First-principles data

evGW0 gives AlO<sub>3</sub>Sc perovskite a computed electronic band gap of 8.18 eV.

r2SCAN+rVV10 predicts that CuKNa<sub>2</sub>O<sub>2</sub> (space group I4mm, #107) has a computed electronic band gap of 2.01 eV.

HSE06 predicts that LiMg<sub>6</sub>O<sub>10</sub>ScZn<sub>2</sub> (space group C2/m, #12) has a computed electronic band gap of 5.45 eV.

HSE06 gives InCl3 (space group R-3c) a computed electronic band gap of 3.41 eV.

HSE06 gives La2Cu3As3 (space group P6322) a computed electronic band gap of 0.12 eV.

In experiments on B (β, R-3m), the band gap is 1.53 eV (direct). HSE06 predicts that alpha-rhombohedral B has a computed electronic band gap of 2.10 eV.

In experiments on GaLaO3 (orthorhombic perovskite, Pnma), the band gap is 4.4 eV. HSE06 gives rhombohedral perovskite GaLaO<sub>3</sub> a computed electronic band gap of 5.49 eV.

HSE06 gives Lu6WO12 (space group R-3) a computed electronic band gap of 4.34 eV.

DD-r2SCANH with spin-orbit coupling predicts that FO<sub>4</sub>Rb<sub>3</sub>W (space group I4/mcm, #140) has a computed electronic band gap of 9.05 eV.

HSE06 gives Cd<sub>4</sub>SeTe<sub>3</sub> (space group Pmm2, #25) a computed electronic band gap of 1.39 eV.

HSE06 predicts that BiInO<sub>6</sub>Sr<sub>2</sub> (space group R-3, #148) has a computed electronic band gap of 2.06 eV.

HSE06 gives RaCu2S2 (space group C2/m) a computed electronic band gap of 1.76 eV.

r2SCAN predicts that GdRuSi (space group P4/nmm) has a computed electronic band gap of 0.00 eV.

HSE06 gives CdS<sub>2</sub>Zn (space group I-42d, #122) a computed electronic band gap of 2.64 eV.

HSE06 predicts that BaTe<sub>4</sub>Y<sub>2</sub> (space group Pnma, #62) has a computed electronic band gap of 1.41 eV.

r2SCAN+rVV10 predicts that CsGe<sub>3</sub>Pt (space group I4mm, #107) has a computed electronic band gap of 0.00 eV.

As measured, CCuNS (P63mc) has a band gap of 3.6 eV. r2SCAN+rVV10 predicts that 2H beta-CCuNS has a computed electronic band gap of 2.07 eV.

rev-vdW-DF2 predicts that GeI<sub>2</sub>Y<sub>2</sub> (space group R-3m, #166) has a computed electronic band gap of 0.14 eV.

r2SCAN+rVV10 gives Cd<sub>2</sub>InLiTe<sub>4</sub> (space group I-42m, #121) a computed electronic band gap of 1.61 eV.

r2SCANh predicts that Er<sub>4</sub>Cu(C<sub>2</sub>O<sub>4</sub>)<sub>2</sub>(HPO<sub>3</sub>)<sub>4</sub>(OH)·7H<sub>2</sub>O (space group P1, #1) (remark: 4f levels left out) has a computed electronic band gap of 3.23 eV.

HSE06 predicts that NaMg4V3O12 (space group I-42d) has a computed electronic band gap of 4.96 eV.

vdW-DF-cx gives ClGaTe (space group Pnnm, #58) a computed electronic band gap of 2.09 eV.

HSE06 gives LiLa2NbO6 (space group P21/c) a computed electronic band gap of 5.09 eV.

HSE06 gives CuZnF3 (space group R-3c) a computed electronic band gap of 2.01 eV.